According to PET-OMAD-S (machine-learned potential), Al$_3$In$_3$PSb$_5$ (space group Pm) has a minimum optical phonon frequency ω$_{min}$ at the Γ point (imaginary modes negative) of 28.05 1/cm.
At the PBE level, the tin silicide SnSi$_5$ (space group P31m) shows a minimum optical phonon frequency ω$_{min}$ at the Γ point (imaginary modes negative) of 75.88 1/cm.
At the PET-OMat-S+D3(BJ) (machine-learned potential) level, MoW$_3$Se$_6$Te$_2$ (space group Pmm2) shows a minimum optical phonon frequency ω$_{min}$ at the Γ point (imaginary modes negative) of 21.93 1/cm.
According to PET-OMat-S (machine-learned potential), the lithium chromium nickel oxide Li$_4$Cr$_3$NiO$_8$ (space group R-3m) (remark: not the ground state) has a minimum optical phonon frequency ω$_{min}$ at the Γ point (imaginary modes negative) of 156.9 1/cm.
According to PET-OMAD-S (machine-learned potential), CuCs₂AsBr₆ (space group P4/mmm) has a minimum optical phonon frequency ω$_{min}$ at the Γ point (imaginary modes negative) of 38.04 1/cm.
According to PBE, Ga$_2$In$_2$SeTe$_3$ (space group Fmm2) (+2.4% (001) biaxial strain, out-of-plane dimension fixed) has a minimum optical phonon frequency ω$_{min}$ at the Γ point (imaginary modes negative) of -29.57 1/cm.
According to LDA, titanium disulfide (space group P-3m1) (constrained to the SnS$_2$ lattice) has a minimum optical phonon frequency ω$_{min}$ at the Γ point (imaginary modes negative) of -74.46 1/cm.
According to MACE-MPA-0+D3(BJ) (machine-learned potential), the scandium gallium aluminum nitride ScGaAlN$_3$ (space group P3m1) has a minimum optical phonon frequency ω$_{min}$ at the Γ point (imaginary modes negative) of 123.7 1/cm.
At the PW91 level, C11b molybdenum digermanide (biaxial ε$_∥$ = +1%, (001) plane) shows a minimum optical phonon frequency ω$_{min}$ at the Γ point (imaginary modes negative) of 171.1 1/cm.
At the PET-OMAD-S (machine-learned potential) level, alpha-cristobalite-like CO2 (space group P41212) shows a minimum optical phonon frequency ω$_{min}$ at the Γ point (imaginary modes negative) of 167.6 1/cm.
According to PBEsol, CsRbF2 (space group P4/mmm) has a minimum optical phonon frequency ω$_{min}$ at the Γ point (imaginary modes negative) of 43.25 1/cm.
At the r2SCAN level, the lithium magnesium fluoride LiMgF$_3$ (space group Pm-3m) shows a minimum optical phonon frequency ω$_{min}$ at the Γ point (imaginary modes negative) of -236.7 1/cm, an average ε$_∞$ of 2.238, a direction-averaged n(0) of 1.496 and a birefringence (n$_e$ − n$_o$) of 0.000.
According to r2SCAN, the yttrium lutetium nickel antimonide YLu$_3$Ni$_4$Sb$_4$ (space group P-43m) (remark: doubtful) has a minimum optical phonon frequency ω$_{min}$ at the Γ point (imaginary modes negative) of 84.82 1/cm.
According to r2SCAN, SrBa2F6 (space group P-3m1) has a minimum optical phonon frequency ω$_{min}$ at the Γ point (imaginary modes negative) of 59.86 1/cm.
At the PET-MAD-S 1.6 (machine-learned potential) level, the rubidium calcium hydride Rb$_2$CaH$_4$ (space group I4/mmm) (-3% (110) biaxial strain, out-of-plane dimension fixed) shows a minimum optical phonon frequency ω$_{min}$ at the Γ point (imaginary modes negative) of 62.77 1/cm.
At the SevenNet-l3i5 (machine-learned potential) level, the aluminum indium oxide Al$_3$InO$_6$ (space group R3) shows a minimum optical phonon frequency ω$_{min}$ at the Γ point (imaginary modes negative) of 177.2 1/cm.
At the revPBE level, AgInPCl (space group P3m1) shows a minimum optical phonon frequency ω$_{min}$ at the Γ point (imaginary modes negative) of 28.99 1/cm.
According to PBE, GaVC₂ (space group R3m) (in the unit cell of AlVC₂) has a minimum optical phonon frequency ω$_{min}$ at the Γ point (imaginary modes negative) of 154.1 1/cm.
According to PET-OMat-S+D3(BJ) (machine-learned potential), the scandium indium nitride Sc$_3$In$_2$N$_5$ (space group I4/mmm) has a minimum optical phonon frequency ω$_{min}$ at the Γ point (imaginary modes negative) of 95.36 1/cm.
At the MACE-MPA-0 (machine-learned potential) level, the yttrium scandium indium nitride YSc$_3$In$_2$N$_6$ (space group Cm) shows a minimum optical phonon frequency ω$_{min}$ at the Γ point (imaginary modes negative) of 100.0 1/cm.
According to PET-OMat-S (machine-learned potential), V2FeSi (space group Fm-3m) (remark: not the ground state) has a minimum optical phonon frequency ω$_{min}$ at the Γ point (imaginary modes negative) of 136.1 1/cm.
According to vdW-DF-cx, the magnesium mercury zinc selenide Mg$_2$HgZnSe$_4$ (space group P4mm) (remark: doubtful: it relaxed to a cell whose proportions differ from the given one's by over 8%) has a minimum optical phonon frequency ω$_{min}$ at the Γ point (imaginary modes negative) of -79.80 1/cm.
According to PET-OMat-S (machine-learned potential), CoNi$_2$Cu intermetallic (space group C2/m) has a minimum optical phonon frequency ω$_{min}$ at the Γ point (imaginary modes negative) of 133.1 1/cm.
According to SevenNet-l3i5 (machine-learned potential), Sn$_2$GeC (space group P3m1) has a minimum optical phonon frequency ω$_{min}$ at the Γ point (imaginary modes negative) of 61.23 1/cm.
According to SevenNet-l3i5 (machine-learned potential), the cesium lithium tantalum oxide CsLiTa$_2$O$_6$ (space group R3m) has a minimum optical phonon frequency ω$_{min}$ at the Γ point (imaginary modes negative) of 98.12 1/cm.
At the PET-MAD-S 1.6 (machine-learned potential) level, Ag$_2$Li$_2$SeTe (space group P4mm) shows a minimum optical phonon frequency ω$_{min}$ at the Γ point (imaginary modes negative) of -54.01 1/cm.
At the EAM (force field) level, PdFe$_2$ intermetallic (space group P-3m1) shows a minimum optical phonon frequency ω$_{min}$ at the Γ point (imaginary modes negative) of 83.03 1/cm.
At the PBEsol level, Mn2SSe (space group R-3m) shows a minimum optical phonon frequency ω$_{min}$ at the Γ point (imaginary modes negative) of 90.16 1/cm.
At the PBEsol level, zirconia (space group P3$_1$21) shows a minimum optical phonon frequency ω$_{min}$ at the Γ point (imaginary modes negative) of 24.85 1/cm, an average ε$_∞$ of 2.857, a direction-averaged n(0) of 1.690 and a birefringence (n$_e$ − n$_o$) of 0.024. In experiments on ZrO2 (baddeleyite, P21/c), the size of the birefringence is 0.07 (single crystal, at 589 nm). In experiments on ZrO2 (phase not stated), the electronic permittivity is 4.8 (refractive index squared) and the refractive index is 2.13.
According to r2SCAN, aluminum hydride (space group R-3c) (at 4.5 GPa) has a minimum optical phonon frequency ω$_{min}$ at the Γ point (imaginary modes negative) of 327.9 1/cm.
At the PBE level, TeO2 (space group P43212) (+0.8% biaxial strain in the (001) plane) shows a minimum optical phonon frequency ω$_{min}$ at the Γ point (imaginary modes negative) of 57.59 1/cm, an average ε$_∞$ of 5.554, a direction-averaged n(0) of 2.357 and a birefringence (n$_e$ − n$_o$) of 0.142. In the lab, unstrained TeO2 (P41212) shows a refractive index of 2.35. In the lab, unstrained TeO2 (alpha, tetragonal paratellurite, P41212) shows an electronic permittivity of 5.38 (single crystal, along c, 300 K, FT-IR reflectance). In the lab, unstrained TeO2 (paratellurite, P41212) shows a size of the birefringence of 0.16 (single crystal, at 589 nm).
According to PET-MAD-S 1.6 (machine-learned potential), the potassium scandium zinc fluoride KScZn$_2$F$_8$ (space group Cm) has a minimum optical phonon frequency ω$_{min}$ at the Γ point (imaginary modes negative) of -103.9 1/cm.